Calculated properties

tantalum vanadium oxide TaVO5 (space group #62), neutral Va_V defect, 28-atom cell by PBEsol => net spin moment of the cell 3 μB
hafnium titanium nitride HfTi3N2 (space group #38) by PET-MAD-S 1.6 (machine-learned potential) => volume 13.1 Å³/atom
vacancy-ordered double perovskite cesium hexachlorohafnate, Se_Cl defect, 1 in 24 by HSE06 (remark: doubtful: the cells may be in different spin or electronic states, so their differences needn't come from the stated change) => computed widest gap near the Fermi level 2.478 eV, computed gap between filled and empty levels 1.475 eV [experiment: undoped Cs2HfCl6 (Fm-3m): optical gap 5.6 eV (powder, photoluminescence excitation maximum of the intrinsic 375 nm emission)]
zinc-blende CdTe (space group F-43m), (110) surface, 4.7 Å film by HSE06 => electron affinity 3.19 eV [experiment: CdTe (F-43m): electron affinity 4.28 eV (p-type)]
CsCl-type ruthenium monosilicide, As_Si defect, 1 in 16 by SevenNet-0 (machine-learned potential) => substitution energy 1.44 eV
Si2CGe (100) surface (space group #31), 8.6 Å film by RPBE => ionization potential 4.67 eV
RbK2CsI2Br2 (space group #119) by HSE03 => computed widest gap near the Fermi level 4.602 eV, computed gap between filled and empty levels 4.602 eV
ZrTiO4 (space group P2/c), (001) surface, 7.6 Å film by WC => ionization potential 5.88 eV
magnesium zinc selenide MgZnSe2, thin (11-20)-oriented layer, about 8 Å thick ({110} on the underlying cubic axes) by PW91 => ionization potential 5.99 eV
scandium zinc aluminum oxide ScZnAlO4 (space group #160), (11-20)-oriented surface, 4.9 Å film by PBEsol => ionization potential 5.89 eV
Sn4S7Se (space group #6), two-dimensional crystal, 2 layers by HSE06 => computed band gap 2.04 eV
TiRuO4 (space group Cmmm), Ta substituting for Ti, 1 in 4 by SevenNet-0 (machine-learned potential) => substitution energy -0.23 eV
titanium oxide Ti4O5 (space group #87), (100)-oriented surface, 13.3 Å film by LDA => work function 2.90 eV
face-centered cubic palladium (001) surface, 15.5 Å film by WC => density of states within about 0.2 eV of the Fermi level 2.172 states/eV per atom
BaSrTi2O6 (BST50) (space group #160), Cl_O defect (6-fold site), 1 in 18 by PBEsol => lattice constant a 5.612 Å, lattice constant c 13.88 Å, mean distance from the doped site to its 2 nearest neighbours 2.442 Å, change in volume per atom 3.672 %
HfZrZn, (110) film, about 9 Å thick, with Mg for the outermost Zn by LDA => density of states within about 0.2 eV of the Fermi level 1.041 states/eV per atom
sodium silver bismuth chloride NaAgBi2Cl8, two-dimensional crystal by LAK => computed band gap 2.11 eV
zirconium titanium nitride Zr2Ti3N5 (space group #12), (001)-oriented surface, 19.5 Å film by PBE (remark: doubtful: it includes the strain energy of another functional's geometry) => surface energy 1.83 J/m2
WO2 (tungsten dioxide) (space group #194), two-dimensional crystal, 2 layers by rev-vdW-DF2 => cleavage energy 0.32 J/m2
Co3Ga (space group P63/mmc), (0001) surface, 4.0 Å film by WC (remark: doubtful: it includes the strain energy of another functional's geometry) => surface energy 2.10 J/m2
hydrophilite (calcium chloride), (010)-oriented surface, 13.0 Å film by r2SCAN+D3(BJ) => electron affinity 2.22 eV
TaAs2 (tantalum diarsenide) (space group #12), (100)-oriented surface, 4.1 Å film by PET-OMAD-S (machine-learned potential) => surface energy 1.17 J/m2
GeBi2S2Te2 (space group R3m) by rVV10 => hole mass (harmonic mean over directions) 0.611 m_e, shear modulus (Hill average) 17.92 GPa, Young's modulus (Hill average) 45.69 GPa, elastic constant C11 68.20 GPa, elastic constant C12 29.20 GPa
AlS (aluminum monosulfide), Cd_Al defect in a sheet, 1 in 18 by r2SCAN (remark: doubtful) => electron affinity 5.46 eV
CrB4 (chromium tetraboride) (space group #71), (110)-oriented surface, 4.8 Å film by BLYP (remark: doubtful) => density of states within about 0.2 eV of the Fermi level 0.499 states/eV per atom
Cr2In (space group I4/mmm), (110) surface, 8.5 Å film by SevenNet-l3i5 (machine-learned potential) => surface energy 1.60 J/m2
WSeTe (space group P63mc), sheet, 1 layer by r2SCAN+rVV10 (remark: doubtful) => ionization potential 5.52 eV
PdSe2 (space group Pa-3) by PBE => volume 20.5 Å³/atom [experiment: PdSe2 (Pbca): volume 21.20 Å³/atom (diffraction)]
ScAlO3 (scandium aluminate) (space group #161), neutral Sc_Al defect, 40-atom cell, from the pure elements by PBE => formation energy -0.73 eV
CGeSi6 (space group #156), In_Ge defect, 1 in 4 by PBE => lattice constant a 3.696 Å, lattice constant c 12.51 Å, mean distance from the doped site to its 4 nearest neighbours 2.512 Å, change in volume per atom 1.220 %
WP2 (space group Cmc21), (010) surface, 11.1 Å film by BLYP => density of states within about 0.2 eV of the Fermi level 0.381 states/eV per atom
AlGa2AsSb2 (010) surface (space group #44), 4.2 Å film by PBEsol => mean distance to the nearest neighbour 2.520 Å, distance between the film's outermost nuclei 2.867 Å, shortest distance between two atoms 2.404 Å